{"formula": "apatite calcium fluoride phosphate", "xc": "PBE0", "energy of formation [eV per atom]": -3.1, "lab value": "formation enthalpy -6888 kJ/mol (hexagonal)"}
{"formula": "manganese distannide", "sg": "I4/mcm, #140", "xc": "SCAN", "energy of formation [eV per atom]": 0.0, "lab value": "formation enthalpy -27.4 kJ/mol (tetragonal, 298 K)"}
{"formula": "HfMo2", "sg": "Fd-3m", "xc": "r2SCAN+rVV10", "energy of formation [eV per atom]": -0.2, "lab value": "formation enthalpy -19.2 kJ/mol (powder, high-temperature direct synthesis calorimetry)"}
{"formula": "Pb3BiV3O12", "sg": "Cc", "xc": "r2SCAN+D3", "energy of formation [eV per atom]": -2.1}
{"formula": "zinc-blende BeSe", "sg": "F-43m", "xc": "PBE+D3", "energy of formation [eV per atom]": -0.8}
{"formula": "Mn₃Ta₂O₈", "sg": "I4₁/a, #88", "xc": "PBE+D3", "remark": "D3 may have made this false", "energy of formation [eV per atom]": -2.2}
{"formula": "CsCl-type GdRh", "xc": "rVV10", "energy of formation [eV per atom]": -0.8, "lab value": "formation enthalpy -140 kJ/mol, or -0.75 eV/atom (298 K, high temperature calorimetry)"}
{"formula": "stibnite antimony sulfide", "sg": "Pnma, #62", "xc": "r2SCANh", "energy of formation [eV per atom]": -0.3, "lab value": "formation enthalpy -35.7 kcal/mol (291 K)"}